First-principles data

Formula; Space group; System; Functional; Remark; Result; experimental value
Co1 Fe1 Pt1; P-6m2; (11-20) facet, t_film = 8.2 Å; AM05; -; net magnetization 1.70 μ_B/atom; -
Pd8 Rh1; I4/mmm; neutral palladium vacancy (V_Pd) (next to 11 Pd and 1 Rh), 27 atoms per supercell; HSEsol; -; density of states within about 0.4 eV of the Fermi energy 1.220 states/eV per atom; -
MgGa2GeN4; I-42m; (100) surface, 6.9 Å film; HSE12; -; ionisation energy 6.73 eV; -
V2GaC MAX phase; -; -; r2SCAN+rVV10; -; density of states within about 0.4 eV of the Fermi energy 0.555 states/eV per atom; -
Mn1 Se3 V1; Pm; neutral selenium vacancy (Vac_Se) (next to 3 V), 30 atoms per supercell; r2SCAN; -; "density of states within about 0.4 eV of the Fermi energy 0.492 states/eV per atom; spin polarisation near the Fermi level 0.94 %; total spin magnetic moment of the cell 0.380 μ_B; largest local magnetic moment (spin contribution) 4.025 μ_B"; -
Ag1 Cu2 Ir8 Pt1; Imm2; -; PBEsol; -; "density of states within about 0.4 eV of the Fermi energy 1.211 states/eV per atom; isotropic shear modulus μ (Hill approximation) 102.1 GPa; isotropic Young's modulus in the Voigt–Reuss–Hill (VRH) scheme 275.6 GPa; maximum zone-centre vibrational frequency of the computational cell 228.1 cm⁻¹; enthalpy of mixing ΔH_mix from the Amm2 end members Ir4AgCu and Ir4PtCu -0.882 meV atom⁻¹; VRH Poisson's ratio 0.349"; -
SnSi7Ge8; Amm2; -; evGW0@r2SCAN; -; "calculated largest energy gap near the Fermi level 0.766 eV; calculated gap between the highest occupied and lowest unoccupied levels 0.766 eV"; -
Ag2 Al1 F6 K1; R-3; calcium incorporated on the potassium sublattice (Ca_K), 1 in every 4 substituted; PBEsol; doubtful; "total spin magnetic moment of the cell 0.373 μ_B; largest local magnetic moment (spin contribution) 0.008 μ_B"; -
Cd4 S1 Te4 Zn1; Cm; neutral tellurium vacancy (V_Te) (site 2 of 4), 30 atoms per supercell; HSE06; -; "calculated largest energy gap near the Fermi level 1.830 eV; calculated gap between the highest occupied and lowest unoccupied levels 1.830 eV"; -
wurtzite-stannite copper cadmium germanium selenide; -; (110) facet, t_film = 10.4 Å; SOGGA; -; ionisation energy 4.76 eV; -
Ge3 Ru2; I4/mmm; -; r2SCAN; -; net magnetization 0.26 μ_B/atom; -
Hf2 In1 Rh2; P4/mbm; (101) facet, t_film = 10.3 Å; r2SCAN; doubtful; density of states within about 0.2 eV of the Fermi energy 0.602 states/eV per atom; -
Hg1 O2 Zn1; R-3m; -; HSE06; -; "length of lattice vector a 3.240 Å; cell parameter along the c axis 18.04 Å; D_calc 9.051 g/cm³; mean NN distance 2.010 Å; average distance between Zn and its 6 nearest neighbours 2.140 Å"; -
Al1 Ge2 Pt7; I4/mmm; -; r2SCAN+D3(BJ)-ATM; -; volume 15.7 A^3/atom; -
LaNbO4 (lanthanum niobate); P2/c; -; HSEsol+SOC; -; calculated lowest direct band-gap energy E_dir 5.266 eV; LaNbO4 (monoclinic fergusonite, C2/c): band gap = 4.35 eV (powder, UV-vis diffuse reflectance)
Cd2 Ge2 P1 Sb3; C2; -; r2SCAN; -; E_form -0.03 eV/atom; -